Simulation summary

Crystal  Space group  expt.  Functional  V/N [Å³/atom]
Sr<sub>2</sub>HfTiO<sub>6</sub>  Fm-3m  -  PBEsol  12.8
zirconium orthosilicate  I-4m2  ZrSiO4 (I41/amd): volume = 10.93 Å³/atom (diffraction)  PBEsol  11.4
MgCo2O4  Fd-3m  -  PET-OMat-S (machine-learned potential)  9.7
KNaTaNbO<sub>6</sub>  R3m  -  MACE-MPA-0+D3(BJ) (machine-learned potential)  12.9
In2Ga6P6SbAs  P1  -  MACE-MPA-0 (machine-learned potential)  23.6
ordered Hf<sub>0.5</sub>Zr<sub>0.5</sub>Mo<sub>2</sub>  F-43m  -  PBE  18.2
1T-LiTiS2  P-3m1  volume = 16.03 Å³/atom (diffraction)  PET-OMat-S (machine-learned potential)  15.9
InAlSbAs  Pmn2<sub>1</sub>  -  PBE  29.4